DFT results

zircon-type LuVO4 in I41/amd by DFT (r2SCAN) → enthalpy of formation -3.3 eV atom⁻¹
Ba3PtZrSe2S4 in Cc by DFT (r2SCAN) → enthalpy of formation -1.9 eV atom⁻¹
CsScO(CN2) in P4/nmm by r²SCAN+rVV10 → enthalpy of formation -1.5 eV atom⁻¹
Sr3TaF11 in Cmcm by r²SCAN+rVV10 → enthalpy of formation -4.0 eV atom⁻¹
ScSb2Te2 in R-3m by r²SCAN+rVV10 → enthalpy of formation -0.7 eV atom⁻¹
In17NbMo2TcO36 in P1 by DFT (r2SCAN) → enthalpy of formation -1.9 eV atom⁻¹
Li48AgO22N in Pm, no spin by DFT (r2SCAN) → enthalpy of formation -1.7 eV atom⁻¹
Li16V3S11 in R-3m by r²SCAN+rVV10 → enthalpy of formation -1.4 eV atom⁻¹
Au3Ti7N5 in P3m1 by DFT (r2SCAN) → enthalpy of formation -1.4 eV atom⁻¹
Bi14Mo5O36 in C2 by hybrid DFT (HSE06) → enthalpy of formation -1.5 eV atom⁻¹
Y3Ge7 in Cmmm by DFT (r2SCAN) → enthalpy of formation -0.5 eV atom⁻¹
Pd2PTe3 in P-3m1 by DFT (r2SCAN) → enthalpy of formation -0.2 eV atom⁻¹
BaThW4Si4C2 in P4/mmm by DFT (PBEsol) → enthalpy of formation -0.3 eV atom⁻¹
V3AuC2 in C2/m by DFT (r2SCAN) → enthalpy of formation -0.5 eV atom⁻¹
SrGa2Te4 in Cccm by r²SCAN+rVV10 → enthalpy of formation -0.9 eV atom⁻¹
SrMnGe in P4/nmm by DFT (r2SCAN) → enthalpy of formation -0.6 eV atom⁻¹
BaRhAl4 in Pmma by DFT (r2SCAN) → enthalpy of formation -0.6 eV atom⁻¹
NiPt in Pm by DFT (r2SCAN) → enthalpy of formation -0.1 eV atom⁻¹ [measured: NiPt (P4/mmm): formation enthalpy = -19 kJ/mol, or -0.096 eV/atom (298 K, calorimetry)]
Sn2O2Br in I4/mmm by r²SCAN+rVV10 → enthalpy of formation -1.3 eV atom⁻¹
Pd15Te4 in P213 by DFT (r2SCAN) → enthalpy of formation -0.2 eV atom⁻¹
Er2MnN3 in Immm by DFT (r2SCAN) → enthalpy of formation -1.5 eV atom⁻¹
MnSn3O8 in P21/c by r²SCAN+rVV10 → enthalpy of formation -1.9 eV atom⁻¹
Ba5O(PO4)3 in P63/m by DFT (r2SCAN) → enthalpy of formation -3.0 eV atom⁻¹
CsRh16Al12As4 in P4/mmm by DFT (r2SCAN) → enthalpy of formation -0.9 eV atom⁻¹